Simulation summary

PET-OMat-S (machine-learned potential) predicts that Co6 Mn1 (P-3m1) has an isotropic shear modulus μ (Hill approximation) of 102.7 GPa, an isotropic Young's modulus in the Voigt–Reuss–Hill (VRH) scheme of 222.8 GPa, a C11 of 242.6 GPa, a C12 of 36.20 GPa, a C13 of -3.29 GPa and a C33 of 262.3 GPa.
MACE-MPA-0 (machine-learned potential) predicts that Cu1 Mn1 Se1 Te1 (Cm) has an isotropic shear modulus μ (Hill approximation) of 11.55 GPa, an isotropic Young's modulus in the Voigt–Reuss–Hill (VRH) scheme of 32.66 GPa, a largest normal-mode wavenumber at the simulation cell's Brillouin-zone center of 173.5 cm^-1, a ν (Hill average) of 0.413, a longitudinal sound speed in the polycrystalline material of 3.438 km/s and a polycrystalline transverse sound velocity of 1.321 km/s.
MACE-MPA-0 (machine-learned potential) gives Ge6 Hf4 Ni7 (Im-3m) an isotropic shear modulus μ (Hill approximation) of 80.13 GPa, an isotropic Young's modulus in the Voigt–Reuss–Hill (VRH) scheme of 205.2 GPa, a C11 of 266.5 GPa, a C12 of 100.2 GPa, a C44 of 78.18 GPa and a ν (Hill average) of 0.280.
r2SCAN gives Cl1 Mg1 N3 Zr2 (P4/mmm) an isotropic shear modulus μ (Hill approximation) of 68.00 GPa, an isotropic Young's modulus in the Voigt–Reuss–Hill (VRH) scheme of 179.3 GPa, a C11 of 385.0 GPa, a C12 of 72.80 GPa, a C13 of 52.80 GPa and a C33 of 359.1 GPa.
MACE-MPA-0 (machine-learned potential) gives Ca3 O4 Zn1 (P-6m2) an isotropic shear modulus μ (Hill approximation) of 29.46 GPa, an isotropic Young's modulus in the Voigt–Reuss–Hill (VRH) scheme of 79.19 GPa, a C11 of 105.9 GPa, a C12 of 83.36 GPa, a C13 of 55.75 GPa and a C33 of 163.1 GPa.
PET-OMat-S (machine-learned potential) gives ScInN2 (Pm) an isotropic shear modulus μ (Hill approximation) of 100.8 GPa and an isotropic Young's modulus in the Voigt–Reuss–Hill (VRH) scheme of 254.2 GPa.
MACE-MPA-0 (machine-learned potential) predicts that Ga1 In1 S3 (R32) has an isotropic shear modulus μ (Hill approximation) of 21.21 GPa, an isotropic Young's modulus in the Voigt–Reuss–Hill (VRH) scheme of 58.47 GPa, a C11 of 121.7 GPa, a C12 of 77.74 GPa, a C13 of 49.66 GPa and a C33 of 124.5 GPa.
MACE-MPA-0 (machine-learned potential) predicts that Ge1 Pt1 Ru1 Si1 (Pmn21) (remark: doubtful: it relaxed to a cell whose proportions differ from the given one's by over 8%) has an isotropic shear modulus μ (Hill approximation) of 74.30 GPa and an isotropic Young's modulus in the Voigt–Reuss–Hill (VRH) scheme of 195.2 GPa.
MACE-MPA-0 (machine-learned potential) gives NaLaZr2O6 (Cmmm) an isotropic shear modulus μ (Hill approximation) of 81.52 GPa, an isotropic Young's modulus in the Voigt–Reuss–Hill (VRH) scheme of 206.8 GPa, a ν (Hill average) of 0.269, a longitudinal sound speed in the polycrystalline material of 7.007 km/s, a polycrystalline transverse sound velocity of 3.942 km/s and an elastic-constant Debye temperature T_D of 542.6 K.
PET-OMAD-S (machine-learned potential) gives ordered In0.5Ga0.5Te (P4/mmm) an isotropic shear modulus μ (Hill approximation) of 18.86 GPa, an isotropic Young's modulus in the Voigt–Reuss–Hill (VRH) scheme of 50.23 GPa, a C11 of 74.12 GPa, a C12 of 39.81 GPa, a C13 of 34.50 GPa and a C33 of 81.16 GPa.
PBEsol predicts that zinc-blende HgSe has an isotropic shear modulus μ (Hill approximation) of 14.17 GPa, an isotropic Young's modulus in the Voigt–Reuss–Hill (VRH) scheme of 38.93 GPa, a C11 of 61.17 GPa, a C12 of 46.64 GPa, a C44 of 22.10 GPa and a ν (Hill average) of 0.374. As measured, it has a shear modulus of 14.8 GPa (isotropic average of measured elastic constants), a C11 of 61 GPa (300 K), a C12 of 43.07 GPa (300 K, 10 MHz ultrasonic pulse-echo), a C44 of 22 GPa (at 300 K, by pulse-echo sound-velocity measurements) and a Poisson's ratio of 0.361 (isotropic average of measured elastic constants).
PET-OMat-S (machine-learned potential) gives Ag1 As2 Cu1 Li4 (R3m) an isotropic shear modulus μ (Hill approximation) of 25.38 GPa, an isotropic Young's modulus in the Voigt–Reuss–Hill (VRH) scheme of 66.54 GPa, a C11 of 111.4 GPa, a C12 of 39.72 GPa, a C13 of 22.36 GPa and a C33 of 135.7 GPa.